Computed values

With DFT-r2SCAN, we obtain for AlAuCu14 (Amm2, no. 38) an electric field gradient Vzz at Au of -6.93 ×10²¹ V/m², a (Vxx − Vyy)/Vzz at the Au site of 0.53, a magnitude of the Au quadrupole coupling constant of 91.7 MHz and a highest NQR transition frequency for Au of 47.9 MHz.

Calculations on a vanadium-on-Mg antisite defect in VMgCuO4 (Cmcm, no. 63) (at the defect's most favorable μ limit) with r2SCAN with HSE06 band edges (remark: further charges may be stable) yield a formation energy with the Fermi level at midgap of 1.23 eV.

Calculations on Np2Tl3LiSe6 (C2/m, no. 12) with r2SCAN+rVV10 yield a formation energy from the elements of -1.18 eV atom⁻¹.

Calculations on Pm on Ni's site in Cs2Ni3S4 (P63/mmc) with r2SCAN+rVV10 with HSE06 band edges (remark: 4f levels left out) yield a (0/−1) thermodynamic transition level below the conduction band edge of 0.22 eV.

With r2SCAN+rVV10 with HSE06 band edges, we obtain for a vacant Al site in ordered AlSb0.75As0.25 (P-43m, no. 215) (at the defect's most favorable μ limit) a formation energy with the Fermi level at midgap of 2.29 eV.

With DFT-r2SCAN, we obtain for Pt9TiHf2 (P4/mmm, no. 123) an electric field gradient Vzz at Hf of 0.08 ×10²¹ V/m², a magnitude of the Hf quadrupole coupling constant of 6.67 MHz and a highest NQR transition frequency for Hf of 1.43 MHz.

Calculations on CdAg2SiSeS3 (Cm, no. 8) with DFT-r2SCAN yield a S a-axis RMS displacement at 298 K of 0.135 Å, an rms displacement u_rms of S along [010] at T = 298 K of 0.123 Å and a root-mean-square displacement of sulfur along the c axis at 298 K of 0.125 Å.

Calculations on IrHf (P21/m, no. 11) with DFT-r2SCAN yield a magnitude of the Ir quadrupole coupling constant of 144 MHz and a highest NQR transition frequency for Ir of 76.6 MHz.

Calculations on Au2RhMg6 (P-3m1, no. 164) with DFT-r2SCAN yield an electric field gradient Vzz at Au of -2.38 ×10²¹ V/m², a (Vxx − Vyy)/Vzz at the Au site of 0.00, a magnitude of the Au quadrupole coupling constant of 31.4 MHz and a highest NQR transition frequency for Au of 15.7 MHz.

With r2SCAN with HSE06 band edges, we obtain for Nb on Zr's site in SrZr(PO4)2 (P-1) a (0/−1) thermodynamic transition level below the conduction band edge of 1.26 eV.

Calculations on the 197Au Mössbauer spectrum of TaAgAu2 (P4/mmm) with DFT-r2SCAN yield a gold quadrupole splitting Δ of -0.53 mm/s, an electric field gradient Vzz at Au of -5.04 ×10²¹ V/m² and a (Vxx − Vyy)/Vzz at the Au site of 0.00.

With DFT-r2SCAN, we obtain for Ti5Au2Si2 (Cmce) an electric field gradient Vzz at Au of -20.2 ×10²¹ V/m², a (Vxx − Vyy)/Vzz at the Au site of 0.90, a magnitude of the Au quadrupole coupling constant of 268 MHz, a highest NQR transition frequency for Au of 151 MHz, an electric field gradient Vzz at Si of 1.62 ×10²¹ V/m² and a (Vxx − Vyy)/Vzz at the Si site of 0.19.

With DFT-r2SCAN, we obtain for the 193Ir Mössbauer spectrum of LiSr3IrO6 (C2/c) an iridium quadrupole splitting Δ of 3.66 mm/s, an electric field gradient Vzz at Ir of 23.5 ×10²¹ V/m² and a (Vxx − Vyy)/Vzz at the Ir site of 0.25.

With r2SCAN + SOC, we obtain for Pd12FeMn3 (P4/mmm, no. 123) a μ_orb of Fe (spins ∥ a) of 0.059 μB.

With r2SCAN+rVV10 shifted to the HSE06 gap, we obtain for HfPu2Tl2Se6 (C2/m, no. 12) a lowest photon energy with direct absorption coefficient α_dir ≥ 10 μm⁻¹ of 2.93 eV.

With r2SCAN with HSE06 band edges, we obtain for a Hf dopant on an Y site in Y2C3N6 (C2/m, no. 12) (Δμ from equilibrium with the host's decomposition products) (remark: further charges may be stable) a ΔEf(q = +1) with the Fermi energy at the VBM of -0.26 eV.

With r2SCAN + SOC, we obtain for covellite CuS (P63/mmc) (remark: The undoped crystal's own electrons and holes change the coefficient by 10 μV/K or more up to 10²¹ per cm³ at 300 K, up to 10²¹ at 600 K and up to 10²¹ at 900 K, and the second set's often at heavier doping and lower temperature too. Those values hang on the overlap, and on giving electrons and holes the same relaxation time. r2SCAN can close a real gap. HSE06 gives these bands no gap) a thermopower S (undoped, c direction, 300 K) of 7 μV K⁻¹.

With DFT-r2SCAN, we obtain for NbOs on amorphous SiO2 (remark: a learned potential made the glass) an unrelaxed work of separation of 1.656 J/m2.

With r2SCAN + SOC, we obtain for CB electrons in Al2Zn2S5 (P21, no. 4) a Seebeck coefficient α for a doping density of 1e+21/cm³ at 300 K of -60 μV K⁻¹.

With r2SCAN with HSE06 band edges, we obtain for Mn on Li's site in Li3NbO4 (P2/c) (site 2f at 0.5 0.87 0.25, in the growth that favours it most) (remark: further charges may be stable) a formation energy with the Fermi level at midgap of -0.94 eV.

With r2SCAN+rVV10 shifted to the HSE06 gap, we obtain for C14H8Cu2N6O (C2/c) a lowest photon energy with direct absorption coefficient α_dir ≥ 10 μm⁻¹ of 3.62 eV.

With HSE06 + SOC, we obtain for holes in the valence band of AgLa3O6 (P2/m, no. 10) a Seebeck coefficient α for a doping density of 1e+18/cm³ at 900 K of 814 μV K⁻¹, a Seebeck coefficient α for a doping density of 1e+19/cm³ at 900 K of 615 μV K⁻¹, a Seebeck coefficient α for a doping density of 1e+20/cm³ at 900 K of 418 μV K⁻¹ and a Seebeck coefficient α for a doping density of 1e+21/cm³ at 900 K of 227 μV K⁻¹.

With r2SCAN+U, we obtain for NiEuGe3 (I4mm, no. 107) a Curie–Weiss temperature of -9.4 K. Experiment gives NiEuGe3 (I4mm) a Curie-Weiss temperature of 5.3 K (for Eu, by a Curie–Weiss fit, on a polycrystal).

Calculations on Sc2ZrCo3 (P-3m1) with r2SCAN + SOC yield a μ_orb of Zr (spins ∥ a) of -0.010 μB.